Computed values

Task: estimate the MACE-MPA-0 (machine-learned potential) result for the (001) surface of MnP-type PdSi (Pnma) (18.3 Å film).
Answer: surface formation energy 1.47 J m-2

Q: What does MACE-MPA-0+D3(BJ) (machine-learned potential) give for a 2D form of monoclinic ZnMg2Cl6 (C2/m, #12) (2-layer slab)?
A: The energy of cleavage is 0.23 J m-2.

Experiment gives GaCsS2 (C2/c) a volume of 30.83 Å³/atom (diffraction).
Task: estimate the SevenNet-l3i5 (machine-learned potential) result for GaCsS2-mC16 (C2/c, #15).
Answer: volume 33.1 A^3/atom

Measurements on Si0.5Ge0.5 (alloy, amorphous) find an optical gap of 1.43 eV (film, hydrogenated a-Si,Ge:H, about 50 at.% Ge, magnetron sputtered, Tauc plot).
Q: What does HSE06@PBE give for the (11-20) surface of SiGe (P3m1) (3.9 Å film, hydrogen-capped)?
A: The theoretical E_gap is 2.83 eV.

Q: What does DFT-PBEsol give for a neutral C vacancy (next to 6 Ta) in ZrTa3C4 (Pm-3m) (32-atom cell)?
A: The density of states within about 0.4 eV of the Fermi energy is 0.294 states/eV per atom.

Q: What does PBE+D3(BJ) give for the (11-20) facet of CuPt-ordered InP0.5As0.5 (8.5 Å slab)?
A: The IP is 5.04 eV.

Task: estimate the PBE+D4 result for the (100) facet of orthorhombic Zn3S2Se (Imm2, #44) (5.8 Å slab).
Answer: IP 5.87 eV

Q: What does DFT-r2SCAN give for the (110) facet of Heusler MnCo2Ti (6.2 Å slab) (remark: doubtful)?
A: The WF is 4.50 eV.

Task: estimate the HSE06+D3(BJ) result for trigonal Al2NP (P3m1, #156) ((0001) biaxial strain ε∥ = -0.5%, ordered-cell indexing).
Answer: theoretical HOMO-LUMO energy gap ΔEHL 0.131 eV

Task: estimate the PBE+D3(BJ) result for a 2D form of rhombohedral TaSeS (R3m, #160) (2-layer slab).
Answer: density of states within about 0.2 eV of the Fermi energy 0.665 states/eV per atom

Q: What does MACE-MPA-0+D3(BJ) (machine-learned potential) give for MgCdCl4 (P2/c)?
A: The volume is 23.1 A^3/atom.

Q: What does DFT-PBE give for tetragonal ordered SrHf0.5Zr0.5O3 (I4/m, #87)?
A: The theoretical E_gap is 3.82 eV.

Q: What does PET-OMat-S+D3(BJ) (machine-learned potential) give for cubic Li8SO3 (Pm-3m, #221) (remark: doubtful: the cell and its end members may not have kept one structure)?
A: The mixing enthalpy with respect to Fm-3m Li2O and Fm-3m Li2S is 108.5 meV per atom.

Q: What does optB88-vdW give for the (010) surface of TiPtSi (Pnma) (9.4 Å film)?
A: The theoretical E_gap is 0.00 eV.

Task: estimate the DFT-HSE06 result for the (11-20) surface of InGaSb2 (P3m1) (8.9 Å film).
Answer: IP 5.11 eV

Experiment gives NiSi (Pnma) a work function of 4.82 eV.
Q: What does DFT-PBEsol give for the (001) facet of B20 nickel monosilicide (P213, #198) (6.7 Å slab)?
A: The WF is 4.67 eV.

Task: estimate the PET-OMat-S (machine-learned potential) result for monoclinic W4Ta2C5N (Cm, #8).
Answer: enthalpy of formation -0.30 eV atom⁻¹

Q: What does DFT-PBE give for the (0001) facet of phenacite-type germanium(IV) nitride (7.8 Å slab)?
A: The surface formation energy is 1.94 J m-2.

Q: What does r²SCAN+rVV10 give for the (010) facet of orthorhombic ordered Sn0.5Si0.5O2 (Cmmm, #65) (13.0 Å slab)?
A: The conduction band minimum below the vacuum level is 5.80 eV.

Q: What does DFT-r2SCAN give for orthorhombic AlGa2PAs2 (Imm2, #44)?
A: The theoretical largest gap near EF is 1.725 eV and the theoretical HOMO-LUMO energy gap ΔEHL is 1.725 eV.

Task: estimate the DFT-r2SCAN result for a sheet of MoTe4Br (P-1) (1 layer).
Answer: IP 5.28 eV

Task: estimate the GFN1-xTB (tight binding) result for trigonal Sn3CSi12 (P3m1, #156).
Answer: volume 21.3 A^3/atom

Task: estimate the DFT-PBE result for a slab cut parallel to the (110) plane of lithium zinc phosphide (ca. 14 Å thick, outermost lithium exchanged for silver).
Answer: IP 4.53 eV

Task: estimate the SevenNet-0 (machine-learned potential) result for orthorhombic ordered Hf0.5Zr0.5O2 (Cmmm, #65).
Answer: enthalpy of formation -3.45 eV atom⁻¹

Q: What does DFT-PBEsol give for the (100) facet of orthorhombic ruthenium diboride (Pmmn, #59) (10.0 Å slab)?
A: The surface formation energy is 2.93 J m-2.

Q: What does DFT-PBE give for the (100) surface of HfZrN2 (Pmmn) (6.3 Å film)?
A: The WF is 3.74 eV.

Q: What does DFT (LDA) give for monoclinic AlGa4InN6 (Cm, #8)?
A: The unit-cell parameter a is 11.81 Å, the b lattice parameter is 3.195 Å and the c is 7.629 Å.

Task: estimate the BLYP+D3 result for trigonal Pb2SnCs3I9 (P-3m1, #164).
Answer: enthalpy of formation -1.70 eV atom⁻¹

Q: What does HSE06@PBE give for the (001) facet of scheelite-type strontium tungsten oxide (5.9 Å slab)?
A: The conduction band minimum below the vacuum level is 1.92 eV.

Q: What does DFT-PBE give for trigonal Al2CS (P3m1, #156)?
A: The volume is 15.8 A^3/atom.

Task: estimate the revPBE result for rhombohedral ScBiSTe2 (R3m, #160).
Answer: electron band mass 0.66 m0

Task: estimate the PET-MAD-S 1.6 (machine-learned potential) result for the (100) facet of tetragonal NbTi4N5 (I4/m, #87) (10.2 Å slab).
Answer: surface formation energy 1.81 J m-2